Computed values

Crystal  Symmetry  System  Theory  Calculated direct band gap [eV]  measured
PtSSe  -  2D sheet  GFN1-xTB (tight binding)  1.268  -
ordered CdSe0.4Te0.6  I-4m2, no. 119  +3.6% shear strain between [110] and [001]  HSE  1.358  -
tetragonal perovskite SrHfO3  -  +4.5% biaxial strain in the (001) plane, other dimensions held  HSE06@PBE  5.581  SrHfO3 (Pnma): band gap 6.1 eV (film, spectroscopic ellipsometry)
Ga5AlAs6  Cm, no. 8  -  HSE06@PBE  1.017  -